Task: estimate the DD-RSH-CAM result for BaSrTiS₄ [P2₁/m, monoclinic].
Answer: calculated energy band gap 3.94 eV

Q: What does vdW-DF give for Au3In [Pm-3m]?
A: The volume is 20.3 Å^3/atom.
As measured, Au3In (Pmmn) has a volume of 17.98 Å³/atom (diffraction).

Q: What does PBEsol+D3(BJ) give for MgHgS2 [Pmc21] (remark: doubtful: it includes the strain energy of another functional's geometry)?
A: The ΔHf is -0.87 eV/atom.

Task: estimate the PBEsol+DMFT result for Zr₈FeNiCo₂ [P422, tetragonal].
Answer: largest paramagnetic-state d-shell local moment at long times 0.251 μB, instantaneous d-shell moment (maximum over sites) 1.748 μB and mass enhancement m*/m 1.141

Q: What does HISS give for IrRh [P4/mmm, tetragonal]?
A: The calculated energy band gap is 0.00 eV.

Task: estimate the HSE06 result for wurtzite ZnSe [P63mc].
Answer: calculated energy band gap 2.47 eV
In the lab, it shows a band gap of 2.83 eV (wurtzite, 300 K, direct).

Q: What does HSE06 give for Ti₂RuSi₂ [Immm, orthorhombic] ((001) plane strained biaxially by +0.8%)?
A: The mean density of states in a window of roughly ±0.2 eV centred on EF is 0.512 states/eV per atom, the E_strain is 3.026 meV atom⁻¹ and the mean in-plane stress (negative in compression) is 3.879 GPa.

Task: estimate the LDA result for ordered Zn₂AsI₀.₅Br₀.₅ [I-4, tetragonal].
Answer: calculated energy band gap 1.10 eV